Calculated properties

Ta₂Ag (space group No. 129)
functional: HSE06
compression modulus: 174 GPa

In₃GaSb₄ (space group No. 115)
functional: r2SCAN
theoretical density: 5.565 g/cm³
average nearest-neighbor distance ⟨dNN⟩: 2.780 Å
unit cell dimension a: 4.561 Å
c: 12.93 Å
average of the 4 shortest interatomic distances from the Sb site: 2.796 Å

SrCd3Ga (space group I4mm)
functional: MACE-MPA-0 (machine-learned potential)
V/N: 26.0 Å³/atom

Na₂PtI₂Br₄ (space group No. 2)
functional: r2SCAN
remark: doubtful: it includes the strain energy of another functional's geometry
Na₂PtI₆–Na₂PtBr₆ mixing energy (R3̄ endmembers as reference): 4.528 meV/atom

WPd₃In₂ (space group No. 123)
functional: PBEsol
calculated E_gap: 0.00 eV

Sc4Nb3VSi4 (space group I-42m)
functional: MACE-MPA-0 (machine-learned potential)
remark: doubtful: the cell is unstable against strain in DFT
compression modulus: 121 GPa

In₄Al₂AsSb₅ (space group No. 156), +2% isotropic strain within the (0001) plane
functional: AM05
V/N: 32.8 Å³/atom

CdO (space group Fm-3m), -1.6% uniaxial strain along [001]
functional: r²SCAN-L
V/N: 13.3 Å³/atom
experiment: unstrained CdO (Fm-3m): volume 12.95 Å³/atom (diffraction)

HfZr₂MoN₄ (space group No. 47)
functional: rSCAN
DOS near EF (about ±0.2 eV): 0.347 states/eV per atom

Ba₃Sc₂ZrO₉ (space group No. 164), +3% isotropic strain within the (112̄0) plane
functional: r2SCAN
DOS near EF (about ±0.4 eV): 0.800 states/eV per atom
strain energy Es: 19.12 meV/atom
mean biaxial stress (tension positive): 6.563 GPa

barium orthovanadate (Ba₃V₂O₈) (space group No. 166), uniaxially strained by +0.75% along [11̄00]
functional: HSE06+BSE
remark: doubtful: the result may have an error that comes from the set-up or the analysis
excitation energy of the lowest-lying bright excitonic state: 4.014 eV

MgPtIn (space group No. 216)
functional: PBEsol
elastic stiffness c44: 22.70 GPa
Drude plasma energy ħω_p averaged over directions: 7.107 eV
directionally averaged resistivity–mean free path product: 9.730 10⁻¹⁶ Ω m²
Hill-averaged Poisson ratio: 0.381
polycrystalline longitudinal sound velocity: 3.737 km/s
vt (polycrystal): 1.640 km/s

CuMn2SnO6 (space group R3)
functional: mBEEF
DOS near EF (about ±0.2 eV): 0.724 states/eV per atom
spin polarization near the Fermi level: -5.68 %
maximum site-projected spin moment: 3.904 μB

MgMnO₂ (space group No. 123)
functional: OFR2
remark: not the ground state; doubtful: it includes the strain energy of another functional's geometry
E_form: -2.06 eV atom⁻¹

Rb₂Zn₂AsSb (space group No. 187)
functional: HSE06
calculated E_gap: 0.31 eV

LiNbO3-type magnesium titanium trioxide, under uniaxial strain of -1.5% in the [0001] direction, other dimensions fixed
functional: HSE06
calculated min. direct gap: 5.263 eV
experiment: unstrained MgTiO3 (geikielite, R-3): band gap 3.7 eV

BaCuAl₆ (space group No. 123)
functional: BLYP
remark: doubtful: it includes the strain energy of another functional's geometry
E_form: -0.33 eV atom⁻¹

AlGaV₂O₈ (space group No. 12)
functional: r2SCAN
E_form: -2.59 eV atom⁻¹

VRuIr₂O₈ (space group No. 71)
functional: r2SCAN
theoretical density: 8.834 g/cm³
average nearest-neighbor distance ⟨dNN⟩: 1.939 Å
unit cell dimension a: 6.184 Å
length of lattice vector b: 6.346 Å
c: 6.365 Å
avg. distance from Ru to its 6 NNs: 1.978 Å

rhenium diboride (ReB₂) (space group No. 166), -1.6% isotropic strain within the (101̄0) plane
functional: PBEsol
remark: without LO-TO splitting
ω_max(Γ): 912 cm^-1

NaZnSeH (space group No. 166)
functional: M06-SX
calculated E_gap: 3.67 eV

AgPbTeF (space group P4/nmm), at 3 GPa
functional: rev-vdW-DF2
calculated E_gap: 0.88 eV

MgScCu₂ (space group No. 123)
functional: PET-OMat-S (machine-learned potential)
GH: 35.19 GPa
VRH Young's modulus: 90.71 GPa
elastic stiffness c11: 97.56 GPa
elastic stiffness c12: 60.98 GPa
elastic stiffness c13: 55.05 GPa
elastic stiffness c33: 107.0 GPa

NaRhSSe (space group No. 160)
functional: LMBJ
electron effective mass: 0.50 m0

In3AlN3As (space group Pmm2)
functional: HSE06
DOS near EF (about ±0.2 eV): 0.096 states/eV per atom

Ni₂AuCd (space group No. 123), uniaxially strained by -1% along [100]
functional: r2SCAN
DOS near EF (about ±0.2 eV): 1.030 states/eV per atom
mean Fermi speed: 2.816 10⁵ m/s
strain energy Es: 0.472 meV/atom
uniaxial stress σ (positive in tension): -0.735 GPa

HfScB₄ (space group No. 191), m/n superlattice, m = 1, n = 1
functional: r2SCAN
DOS near EF (about ±0.4 eV): 0.205 states/eV per atom
Drude plasma energy ħω_p averaged over directions: 5.529 eV
basal-plane Drude plasma energy ħω_p: 5.549 eV
ħω_p,c: 5.489 eV
directionally averaged resistivity–mean free path product: 12.03 10⁻¹⁶ Ω m²
in-plane ρλ product: 11.68 10⁻¹⁶ Ω m²

ZnCd3O2S2 (space group C2)
functional: r2SCAN
hole effective mass mh* harmonically averaged over directions: 0.348 m0
maximum phonon frequency at Γ (simulation cell): 469.3 cm^-1
Cd₂OS–Zn₂OS mixing energy (I4̄2d endmembers as reference): -0.196 meV/atom

Fe₃IrN (space group No. 221)
functional: r2SCAN
V/N: 11.3 Å³/atom

ScHf₄N₄ (space group No. 87)
functional: HSE06
calculated E_gap: 0.00 eV

MgPtPd₂ (space group No. 123), -2% isotropic strain within the (001) plane
functional: r2SCAN
lowest optical phonon frequency at Γ (imaginary shown as negative): 125.6 cm^-1

YAlSe₃ (space group No. 160)
functional: HSE06+D3
calculated E_gap: 2.06 eV